DFT results

formula & symmetry & system & method & remark & result & observed \\
\hline
TbCuSb2 & P4/nmm, tetragonal & - & DFT (r2SCAN) & - & density of states within about 0.2 eV of the Fermi level 0.379 states/eV per atom; spin polarisation near the Fermi level -19.55 %; largest spin moment on one atom 5.782 μB & ordered moment 7.8 μB (for Tb, at 1.4 K, by neutron diffraction, on a powder) \\
Ag9Cu & C2/m & (100) surface, 9.9 Å film & hybrid DFT (HSE06) & - & density of states within about 0.2 eV of the Fermi level 0.224 states/eV per atom & - \\
orthorhombic ruthenium diboride & - & (110) surface plane, 4.9 Å thick film & BLYP & - & density of states within about 0.2 eV of the Fermi level 0.410 states/eV per atom & - \\
Rh2B & Pnnm, orthorhombic & (001) surface plane, 4.7 Å thick film & DFT (r2SCAN) & - & density of states within about 0.2 eV of the Fermi level 1.419 states/eV per atom & - \\
Mg4Au3Cu & R-3m, rhombohedral & (11-20) surface plane, 4.6 Å thick film & hybrid DFT (HSE06) & doubtful & density of states within about 0.2 eV of the Fermi level 0.364 states/eV per atom & - \\
Nb5Se4 & I4/m, tetragonal & (101) surface plane, 9.7 Å thick film & hybrid DFT (HSE06) & - & density of states within about 0.2 eV of the Fermi level 0.473 states/eV per atom & - \\
MgNi3 & P63/mmc, hexagonal & - & PBEsol+SOC & - & density of states within about 0.2 eV of the Fermi level 1.010 states/eV per atom; largest spin moment on one atom 0.390 μB; largest orbital moment on one atom, in size 0.034 μB & - \\
PtAg8 & I4/mmm, tetragonal & (001) surface plane, 4.0 Å thick film & SOGGA & doubtful & density of states within about 0.2 eV of the Fermi level 0.283 states/eV per atom & - \\
Fe3PtPd2 & Pmmm, orthorhombic & - & hybrid DFT (HSE06) & - & density of states within about 0.2 eV of the Fermi level 0.399 states/eV per atom; spin polarisation near the Fermi level -54.18 %; largest spin moment on one atom 3.451 μB & - \\
Nb2Te3 & C2/m, monoclinic & - & optB88-vdW & - & density of states within about 0.2 eV of the Fermi level 0.631 states/eV per atom & - \\
Ga3B2P3Sb2 & R3m, rhombohedral & - & vdW-DF2 & - & density of states within about 0.2 eV of the Fermi level 0.102 states/eV per atom & - \\
CaCoNi2Ga4 & R-3m, rhombohedral & (11-20) surface plane, 10.0 Å thick film & DFT (r2SCAN) & - & density of states within about 0.2 eV of the Fermi level 0.732 states/eV per atom & - \\
MgAuZn2 & I4/mmm, tetragonal & (100) surface plane, 10.1 Å thick film & DFT-LDA & - & density of states within about 0.2 eV of the Fermi level 0.358 states/eV per atom & - \\
iron dinitride (FeN2) & Pnnm, orthorhombic & (010) surface plane, 11.4 Å thick film & r2SCAN+rVV10 & - & density of states within about 0.2 eV of the Fermi level 0.427 states/eV per atom & - \\
V5Cr4 & I4/mmm, tetragonal & (110) surface plane, 6.1 Å thick film & DFT (r2SCAN) & - & density of states within about 0.2 eV of the Fermi level 1.127 states/eV per atom & - \\
Mg3Zn2Sn & P4/mmm, tetragonal & (110) surface plane, 11.7 Å thick film & DFT (r2SCAN) & - & density of states within about 0.2 eV of the Fermi level 0.365 states/eV per atom & - \\
Pt5Cu4 & I4/mmm, tetragonal & (100) surface plane, 8.1 Å thick film & DFT-LDA & - & density of states within about 0.2 eV of the Fermi level 1.149 states/eV per atom & - \\
Nb5GaSn2 & C2/c & (100) surface, 10.6 Å film & DFT (PBEsol) & - & density of states within about 0.2 eV of the Fermi level 0.849 states/eV per atom & - \\
MgY2Sc & P4mm, tetragonal & (110) surface plane, 9.9 Å thick film & hybrid DFT (HSE06) & - & density of states within about 0.2 eV of the Fermi level 1.085 states/eV per atom & - \\
Y3CoTe & P21/m, monoclinic & (110) surface plane, 3.5 Å thick film & vdW-DF2 & - & density of states within about 0.2 eV of the Fermi level 1.122 states/eV per atom & - \\
V3Ru4Zn & R-3m & (11-20) surface, 6.3 Å film & DFT (PBEsol) & - & density of states within about 0.2 eV of the Fermi level 0.891 states/eV per atom & - \\
Ga3NAsSb & Imm2, orthorhombic & (010) surface plane, 7.8 Å thick film & DFT (r2SCAN) & doubtful: the k-mesh, or the interpolation on it, may be too coarse & density of states within about 0.2 eV of the Fermi level 0.141 states/eV per atom & - \\
AuCu & Pm-3m, cubic & (110) surface plane, 8.6 Å thick film & DFT (r2SCAN) & doubtful & density of states within about 0.2 eV of the Fermi level 0.261 states/eV per atom & - \\
Zr3TiSe2Te6 & P2/m, monoclinic & two-dimensional structure, 2-layer-thick film & r2SCAN+D3(BJ) & - & density of states within about 0.2 eV of the Fermi level 0.234 states/eV per atom & - \\
MgYNiCu & F-43m & (110) surface, 11.4 Å film & DFT-LDA & - & density of states within about 0.2 eV of the Fermi level 0.701 states/eV per atom & - \\
Y5P4S & - & (100) film, about 9 Å thick ({310} on the underlying cubic axes), with Sc for the outermost Y & hybrid DFT (HSE06) & - & density of states within about 0.2 eV of the Fermi level 0.210 states/eV per atom & - \\
Sc3SiSe2 & C2/c, monoclinic & (010) surface plane, 17.2 Å thick film & DFT (r2SCAN) & - & density of states within about 0.2 eV of the Fermi level 0.389 states/eV per atom & - \\
Pd5Ag & P4/mmm, tetragonal & - & r2SCAN+SOC & - & density of states within about 0.2 eV of the Fermi level 1.568 states/eV per atom & - \\
CoFe & Pm-3m, cubic & - & PBEsol+SOC & - & density of states within about 0.2 eV of the Fermi level 0.839 states/eV per atom; largest spin moment on one atom 2.679 μB; largest orbital moment on one atom, in size 0.065 μB & ordered moment 2.9 μB (for Fe, ordered alloy, neutron diffraction and magnetometer) \\
Ag4Zn5Al & P4/mmm, tetragonal & - & DFT (r2SCAN) & - & density of states within about 0.2 eV of the Fermi level 0.260 states/eV per atom & - \\
Pd2Zn5 & P4/mbm & (100) surface, 8.7 Å film & hybrid DFT (HSE06) & - & density of states within about 0.2 eV of the Fermi level 0.324 states/eV per atom & - \\
FeCo5Al4 & - & (110) film, about 8 Å thick, with Sn for the outermost Al & DFT (PBEsol) & - & density of states within about 0.2 eV of the Fermi level 0.552 states/eV per atom; spin polarisation near the Fermi level -8.90 %; largest spin moment on one atom 2.731 μB & - \\